Calculated properties

With DFT (r2SCAN), we obtain for tetragonal ThFe6Ni6 [P4/nmm, #129] a net magnetization of 1.5 μB per atom. In the lab, CrTe2 (P-3m1) shows a saturation moment per atom of 0.5667 μB. Calculations on cubic CrTe2 [Pa-3, #205] with DFT (r2SCAN) yield a net magnetization of 0.0 μB per atom. Calculations on Hf25Zr6FeC32 [Pm-3m] with DFT-PBEsol yield a net magnetization of 0.0 μB per atom. With DFT (r2SCAN), we obtain for tetragonal Nb5MoSb2 [I4/mcm, #140] a net magnetization of 0.0 μB per atom. Calculations on La2WO5 [I4/m] with DFT (r2SCAN) yield a net magnetization of 0.0 μB per atom. With DFT (r2SCAN), we obtain for orthorhombic OsBeSi [Pnma, #62] a net magnetization of 0.0 μB per atom. Calculations on cubic Ti7Mn8Ga [Pm-3m, #221] with DFT (r2SCAN) yield a net magnetization of 0.6 μB per atom. Calculations on monoclinic PtTiF7 [C2, #5] with r²SCAN+rVV10 yield a net magnetization of 0.0 μB per atom. Calculations on cubic ThScPt2 [Fm-3m, #225] with DFT (r2SCAN) yield a net magnetization of 0.0 μB per atom. Calculations on triclinic SrScRhS4 [P-1, #2] with DFT (r2SCAN) yield a net magnetization of 0.0 μB per atom. With SCAN, we obtain for cubic Na4SiTe4 [P-43m, #215] a net magnetization of 0.0 μB per atom. Calculations on tetragonal MoPd5Te [P4/mmm, #123] with DFT (r2SCAN) yield a net magnetization of 0.0 μB per atom. Calculations on orthorhombic NiIn2O5 [Pnma, #62] with r²SCAN+U yield a net magnetization of 0.0 μB per atom. Calculations on orthorhombic Rb3SmSb2 [Ibam, #72] with r²SCAN+rVV10 (remark: 4f moments left out) yield a net magnetization of 0.0 μB per atom. With r²SCAN+U, we obtain for CuPdO2 [Fmmm] a net magnetization of 0.0 μB per atom. Calculations on hexagonal Nb2VN3 [P6_3/mmc, #194] with DFT (r2SCAN) yield a net magnetization of 0.0 μB per atom. Calculations on triclinic Cu3ZnFe8O16 [P1, #1] with r²SCAN+U yield a net magnetization of 0.5 μB per atom. Calculations on monoclinic Cs3ZnInSn3 [P2_1/m, #11] with DFT (r2SCAN) yield a net magnetization of 0.0 μB per atom. Calculations on orthorhombic CuZnO2 [Pna2_1, #33] with r²SCAN+U (remark: the magnetic order is undecided) yield a net magnetization of 0.2 μB per atom. Calculations on cubic Au2MnIn [Fm-3m, #225] with DFT-PBEsol (remark: the magnetic order is undecided) yield a net magnetization of 1.0 μB per atom. With r²SCAN+rVV10, we obtain for trigonal PdScAlTe5 [P-3m1, #164] a net magnetization of 0.0 μB per atom. Calculations on triclinic CaNb2S6 [P-1, #2] with DFT (r2SCAN) yield a net magnetization of 0.0 μB per atom. Calculations on trigonal Cr2Mo2N3 [P-3m1, #164] with DFT (r2SCAN) yield a net magnetization of 0.0 μB per atom. With r²SCAN+rVV10, we obtain for cubic HgSe2 [Pa-3, #205] a net magnetization of 0.0 μB per atom.